Calculated properties

Ti3TaAl2N2 (P-3m1) by DFT-PBEsol -> mean density of states in a window of roughly ±0.4 eV centred on E_F 0.393 states/eV per atom
palladium lead phosphide (Pd5PbP) (P4/mmm) by DFT-PBEsol -> R(589 nm) 62.52 %, RI at 589 nm 2.820, imaginary part of the refractive index at 589 nm 3.938, imaginary part of the refractive index at 193 nm 1.714
intermetallic CoNiMn2 (P-6m2) by MACE-MPA-0 (machine-learned potential) -> C44 80.55 GPa, Poisson's ratio from the Hill-averaged bulk and shear moduli 0.267, polycrystalline longitudinal elastic wave velocity v_l 5.822 km/s, shear sound speed (polycrystalline) 3.282 km/s, Debye temperature (elastic) 493.4 K
technetium copper fluoride (TcCuF6) (R-3), +1.5% biaxial strain in the (0001) plane by DFT-r2SCAN -> E_strained − E_unstrained 0.347 meV/atom, direction-averaged in-plane stress σ_ip (positive for tension) 0.690 GPa
KTlInTiCl6 (R3), +1% biaxial strain in the (11-20) plane by DFT-PBEsol -> volume per atom 29 Å^3/atom
palladium thallium fluoride (PdTl2F6) (P-3m1) by PET-MAD-S 1.6 (machine-learned potential) -> B_0 29 GPa
GeRhF6 (R-3) by DFT-PBEsol -> mean density of states in a window of roughly ±0.2 eV centred on E_F 0.393 states/eV per atom, spin polarisation near the Fermi level 97.74 %, highest spin magnetic moment among all atomic sites 0.788 Bohr magnetons
ordered Hg0.25Zn0.75S0.75Te0.25 (R3m), +1.6% biaxial strain in the (0001) plane, other dimensions held by DFT-PBEsol -> theoretical VBM–CBM gap 0.0 eV
Ti6HfAl (P-6m2) by DFT-HSE06 -> mean density of states in a window of roughly ±0.2 eV centred on E_F 0.507 states/eV per atom
potassium oxide (KO) (Cmce) by HSE06+BSE -> E_b (lowest direct exciton) 2.573 eV, lowest optically allowed excitonic transition energy 3.161 eV
C10H16O5 (P1), at 0.5 GPa by rVV10 -> volume per atom 8 Å^3/atom; vs experiment: C10H16O5 (P1) at ambient pressure: volume = 8.60 Å³/atom (200 K, diffraction)
Cu6S3Se2Te (R3m) by DFT-PBEsol -> theoretical VBM–CBM gap 0.0 eV
Ag2SnCl6 (R-3) by HSE06+D3(BJ) -> theoretical VBM–CBM gap 3.4 eV
intermetallic MgPt2 (Fd-3m) by DFT (LDA) -> lowest zone-center optical phonon frequency (negative if imaginary) -44.53 1/cm
lead manganese magnesium fluoride (PbMnMgF6) (P312) by PET-OMat-S (machine-learned potential) -> C44 34.31 GPa, Poisson's ratio from the Hill-averaged bulk and shear moduli 0.321, polycrystalline longitudinal elastic wave velocity v_l 4.511 km/s, shear sound speed (polycrystalline) 2.316 km/s, Debye temperature (elastic) 310.8 K
TaCo2 (Fd-3m), at 6 GPa by HISS -> theoretical VBM–CBM gap 0.0 eV
calcium nickel nitride (CaNiN) (P4/mmm), -0.8% uniaxial strain along [001] by MACE-MPA-0 (machine-learned potential) -> volume per atom 15 Å^3/atom; vs experiment: unstrained CaNiN (P42/mmc): volume = 14.98 Å³/atom (diffraction)
intermetallic Zr3Ga2 (P4/mbm) by DFT-PBEsol -> E_form -0.6 eV per atom
intermetallic TaRuCo2 (I4/mmm), +1.6% biaxial strain in the (001) plane, other dimensions held by DFT (LDA) -> theoretical VBM–CBM gap 0.0 eV
Mn3B4 (Immm), at 16 GPa by v2-sregTM -> mean density of states in a window of roughly ±0.2 eV centred on E_F 0.473 states/eV per atom, spin polarisation near the Fermi level 15.48 %, highest spin magnetic moment among all atomic sites 2.001 Bohr magnetons; vs experiment: Mn3B4 (Immm) at ambient pressure: ordered moment = 2.92 μB (powder, for Mn, Mn at 2(c) site, neutron diffraction)
PbSrPBr (R3m) by rev-vdW-DF2 -> E_form -1.2 eV per atom
sodium tungsten fluoride (Na2WF6) (Immm), on the lattice of Na2UF6 by DFT-PBEsol -> ⟨d_NN⟩ 2.158 Å, average W-site bond length (8 nearest neighbors) 2.153 Å
MnHgF2 (C2/m), +2% biaxial strain in the (001) plane by evGW0@r2SCAN -> theoretical VBM–CBM gap 2.1 eV
tantalum tin sulfide (Ta2SnS6) (P-1) by SG4 (remark: doubtful: it includes the strain energy of another functional's geometry) -> energy per atom referenced to the C2/m atomic arrangement 24.90 meV/atom
yttrium boride (YB12) (Fm-3m), on the lattice of UB12 by DFT-r2SCAN -> ⟨d_NN⟩ 1.788 Å, average Y-site bond length (24 nearest neighbors) 2.765 Å
intermetallic W3Sn (Pm-3n) by DFT-HSE06 -> E_form 0.4 eV per atom
Fe4PtPd (F-43m) by DFT (LDA) -> mean density of states in a window of roughly ±0.2 eV centred on E_F 0.795 states/eV per atom, spin polarisation near the Fermi level -4.32 %, highest spin magnetic moment among all atomic sites 2.171 Bohr magnetons
intermetallic Au2CoSn (P4/mmm) by PBEsol+DMFT -> theoretical VBM–CBM gap 0.0 eV
intermetallic Nb3Pd2 (I4/mmm) by DFT-PBEsol -> E_form -0.3 eV per atom
Ag3SeH (Pm-3m) by DFT (LDA) -> lowest zone-center optical phonon frequency (negative if imaginary) -93.92 1/cm
ordered Ba0.5Sr0.5Zr0.5Ti0.5O3 (F-43m), +4.5% uniaxial strain along [001] by DFT-HSE06 -> theoretical minimum direct energy gap 3.718 eV
intermetallic Fe2Pd3Au (P4/mmm), spins alternating (110) planes by DFT-PBEsol -> volume per atom 14 Å^3/atom